First-principles data

At the HSE06+D3(BJ) level, C₄MnNTe₅ (space group C2/c, No. 15) shows a magnetic moment of 0.17 Bohr magnetons per atom. According to DFT (PBEsol), La₃ScPt₄ (space group P4/mmm, No. 123) (on the lattice of Ca3ScPt4) has an average nearest-neighbor distance of 2.899 Å and a mean La-site bond distance (CN = 14) of 3.178 Å. According to optB86b-vdW, Pb₄PBiS (space group I4mm, No. 107) (at 1 GPa) has a calculated VBM–CBM gap of 0.00 eV. At the TM level, CsHg₂InTe₄ (space group I222, No. 23) shows a ΔE_f of -0.42 eV atom⁻¹. At the DFT (PBEsol) level, CoAuSn (space group I4/mmm, No. 139) (at 6 GPa) shows a N(E) within ~0.2 eV of E_F of 0.798 states/eV per atom. At the r2SCAN+D3(BJ) level, SbB₂NAs₂ (space group Imm2, No. 44) (at 3 GPa) shows a lattice parameter a of 2.813 Å, a unit cell dimension b of 3.285 Å, a c of 18.92 Å, a volumetric mass density of 5.835 g/cm^3, an average nearest-neighbor distance of 1.937 Å and a d_min(B–first shell) of 1.604 Å. According to r2SCAN+rVV10, Bi₂Ga₂S₃Te₃ (space group R3m, No. 160) has a volumetric mass density of 6.512 g/cm^3, an average nearest-neighbor distance of 2.777 Å, a lattice parameter a of 3.961 Å, a c of 58.35 Å and a mean Bi-site bond distance (CN = 6) of 2.972 Å. At the PBEsol+DMFT level, Hf₃Pd₂Al₃ (space group P-62m, No. 189) shows a maximum PM-phase persistent d-shell moment of 0.036 μ_B, a largest instantaneous d-shell moment m_inst of 0.846 μ_B and a QP mass enhancement of 1.006. According to RS-DDH, C₆H₈N₂O₂ (space group P2₁/c, No. 14) (+2.4% biaxial strain in the (001) plane, other dimensions held) has a calculated minimum direct energy gap of 4.659 eV. When unstrained BaO (rocksalt, Fm-3m) is measured, the band gap is 4.0 eV. According to HSE06 hybrid DFT, NiAs-type BaO (space group P6₃/mmc, No. 194) (-2% biaxial strain in the (10-10) plane) has a calculated VBM–CBM gap of 3.80 eV. At the DFT (PBEsol) level, TaRu₄Au (space group F-43m, No. 216) shows a softest optical mode frequency at q = 0 (negative if unstable) of -54.85 cm-1. At the r2SCAN meta-GGA level, Tl₂CuMnCl₆ (space group C2/m, No. 12) (spins 120° spiral) shows a N(E) within ~0.4 eV of E_F of 0.181 states/eV per atom and a largest atomic spin magnetic moment of 4.119 μ_B. In the lab, unstrained ZnAl2O4 (Fd-3m) shows a volume of 9.46 Å³/atom (diffraction). According to HSE06 hybrid DFT, ZnAl2O4 spinel (space group Fd-3m) (-1% uniaxial strain along [110]) has a mean atomic volume of 9.4 Å^3/atom. According to B3LYP, Pb₅SnS₃Te₃ (space group P3m1, No. 156) (+2.4% uniaxial strain along [0001]) has a calculated minimum direct energy gap of 1.413 eV. According to rMGGAC, Ag₂MgI₄ (space group Cmmm, No. 65) (remark: doubtful) has a harmonic mean of the directional hole effective masses of 0.437 m₀. At the OFR2 level, C₅H₆N₂O₅ (space group P-1, No. 2) (remark: doubtful) shows an electron effective mass of 6.96 m₀.